Computed values

1. Zr$_{4}$AlGe (I422, #97): r²SCAN net magnetization 0.0 Bohr magnetons per atom
2. B$_{2}$CS (I-42d, #122): r²SCAN atomic volume 9 Å^3/atom
3. PaNi3 (P63/mmc): the bands' velocities (r2SCAN, with PBEsol's spin-orbit correction) Drude plasma frequency from r2SCAN, SOC-corrected where applicable 3.41 eV
4. CdSnAsP (I2$_{1}$2$_{1}$2$_{1}$, #24): HSE theoretical minimum direct band gap 0.69 eV
5. potassium tetrasilicate wadeite: the Bethe-Salpeter equation (on r2SCAN's bands) lowest singlet exciton binding energy from the Bethe–Salpeter equation 0.906 eV, splitting between the lowest singlet and the first non-dark singlet 249 meV, first bright exciton energy above S$_{1}$ 888 meV
6. Sr3Si9B36C (R3m): r²SCAN atomic volume 10 Å^3/atom
7. KYTe$_{2}$ (R-3m, #166): r²SCAN lattice thermal conductivity κ$_{a}$ at 300 K from r2SCAN BTE calculations 3.82 W/m-K, phonon thermal conductivity along b at 300 K from r²SCAN Boltzmann transport calculations 3.82 W/m-K, r2SCAN BTE lattice thermal conductivity along c at 300 K 2.04 W/m-K, MFP below which phonons contribute 50% of κ$_{lat}$ at 300 K (r²SCAN, BTE) 17.7 nm, κ$_{L}$ (avg., isotopically pure, 300 K, r2SCAN-BTE) 3.29 W/m-K, proportion of heat-carrying phonon scattering due to four-phonon interactions in an r2SCAN BTE calculation at 300 K 12.5 %
8. Mg2CdZn2Te5 (C2): r2SCAN+rVV10 net magnetization 0.0 Bohr magnetons per atom
9. ZnAlON (P3m1, #156): r2SCAN+rVV10 ρ$_{calc}$ 4.66 g/cm³, formation energy ΔE$_{cp}$ relative to the most competing phases 6 meV per atom, atomisation energy per atom 4.99 eV per atom
10. Rb$_{3}$CuO$_{2}$ (P4$_{1}$2$_{1}$2, #92): r2SCAN+U theoretical E$_{g}$ 2.1 eV
11. BaP2 (P21/c): r2SCAN+rVV10 theoretical E$_{g}$ 0.7 eV
12. SrErZn$_{4}$ (P6/mmm, #191): isotropic Eliashberg theory in r2SCAN isotropic Eliashberg T$_{c}$ (r2SCAN) 0.2 K
13. Sc6MoO12 (R-3): HSE theoretical minimum direct band gap 4.06 eV, ρ$_{calc}$ 4.33 g/cm³, formation energy ΔE$_{cp}$ relative to the most competing phases 38 meV per atom
14. HgGa2Se3 (C2/m): DD-r2SCANH with spin-orbit coupling theoretical E$_{g}$ 2.0 eV
15. BiAl(BO3)2 (C2, #5): HSEsol atomic volume 14 Å^3/atom
16. ordered In$_{0.75}$Al$_{0.25}$P (I-42m, #121): DD-r2SCANH with spin-orbit coupling theoretical E$_{g}$ 2.2 eV; vs measured: In0.75Al0.25P (alloy, P63mc): band gap 2.05 eV (nanostructure, 300 K, cathodoluminescence)